Computed values

Calculations on F1 H1 Sr1 (Pnma, #62) with HSE yield a calculated VBM–CBM gap of 5.64 eV.

Calculations on B1 Ga3 O6 (Pnma, #62) with G0W0 with spin-orbit coupling yield a calculated VBM–CBM gap of 5.75 eV.

Calculations on Br1 In1 Se1 (C2/m, #12) with HSE yield a calculated VBM–CBM gap of 2.25 eV.

With HSE, we obtain for Al1 Re1 Si1 (Cm, #8) a calculated VBM–CBM gap of 0.76 eV.

With r²SCAN, we obtain for TaO2F (Cc) a calculated VBM–CBM gap of 3.25 eV. Measurements on TaO2F (Pm-3m) find an optical gap of 4.1 eV (powder, diffuse reflectance).

Calculations on Tl2Ba3I8 (C2) with r²SCAN+rVV10 yield a calculated VBM–CBM gap of 3.49 eV.

With HSE, we obtain for Cd1 Sb2 Yb2 (Cmc21, #36) a calculated VBM–CBM gap of 0.00 eV.

With HSE, we obtain for Be1 Cl4 K2 (I-42m, #121) a calculated VBM–CBM gap of 6.84 eV.

Calculations on Li6 Mg1 O4 (P42/nmc, #137) with HSE yield a calculated VBM–CBM gap of 6.32 eV.

With G0W0 with spin-orbit coupling, we obtain for chalcopyrite LiInS2 a calculated VBM–CBM gap of 3.84 eV. Experimentally, LiInS2 (orthorhombic wurtzite-type (beta-NaFeO2 type), Pna21) has a band gap of 3.57 eV (single crystal, 300 K, optical absorption edge).

With r²SCAN+rVV10, we obtain for K1 Sb4 Te2 Th2 (I4/mmm, #139) a calculated VBM–CBM gap of 0.00 eV.

With HSE, we obtain for Ge1 Pb2 Se3 (P-3m1, #164) a calculated VBM–CBM gap of 0.48 eV.